{"formula": "rhombohedral titanium trifluoride", "xc": "optB88-vdW", "formation energy [eV atom⁻¹]": -3.53, "experiment": "formation enthalpy = -343.1 kcal/mol (298 K)"}
{"formula": "Fe2P-type Pt2Ge", "xc": "PBE+D3", "lattice parameter a [angstrom]": 6.763, "unit cell dimension c [angstrom]": 3.476, "experiment": "a = 6.683, c = 3.527 Å (Fe2P type)"}
{"formula": "CsBi4Te6 (cesium bismuth telluride)", "sg": "C2/m", "case": "geometry from r2SCAN plus rVV10 nonlocal correlation", "xc": "GLLB-SC", "calculated lowest direct bandgap [eV]": 0.82, "experiment": "band gap = 0.08 eV (approximate)"}
{"formula": "Heusler-type trimanganese silicide", "xc": "SCAN", "magnetic moment [Bohr magnetons per atom]": 0.25}
{"formula": "ICl (iodine monochloride)", "sg": "P2_1/c", "xc": "B3LYP", "remark": "it relaxed far from the starting structure", "formation energy [eV atom⁻¹]": -0.14, "experiment": "formation enthalpy = -8.03 kcal/mol (298 K)"}
{"formula": "CdTmCsTe3", "sg": "Cmcm", "xc": "PBE0", "remark": "4f levels left out", "calculated lowest direct bandgap [eV]": 2.95, "experiment": "band gap = 2.01 eV (orthorhombic)"}
{"formula": "BiBa6B3S12", "sg": "P2_1/c", "case": "geometry from r2SCAN plus rVV10 nonlocal correlation", "xc": "PBE0", "calculated lowest direct bandgap [eV]": 4.17}
{"formula": "Cs2HgSn3Se8", "sg": "P212121", "xc": "revPBE+D3", "formation energy [eV atom⁻¹]": -0.56}
{"formula": "Ti5Si3", "sg": "P63/mcm", "xc": "B3LYP", "lattice parameter a [angstrom]": 7.470, "unit cell dimension c [angstrom]": 5.151, "experiment": "a = 7.465 Å (hexagonal)"}
{"formula": "Zn2Te3O8", "sg": "C2/c", "xc": "HSEsol", "calculated lowest direct bandgap [eV]": 4.80}
{"formula": "CsIO3 (cesium iodate)", "sg": "R3m", "case": "at the r2SCAN geometry", "xc": "QSGW", "calculated lowest direct bandgap [eV]": 6.63, "experiment": "band gap = 4.2 eV (powder)"}
{"formula": "1T-TiS2", "sg": "P-3m1", "xc": "r²SCAN+D4", "mean atomic volume [Å³/atom]": 19.5, "experiment": "volume = 19.14 Å³/atom (diffraction)"}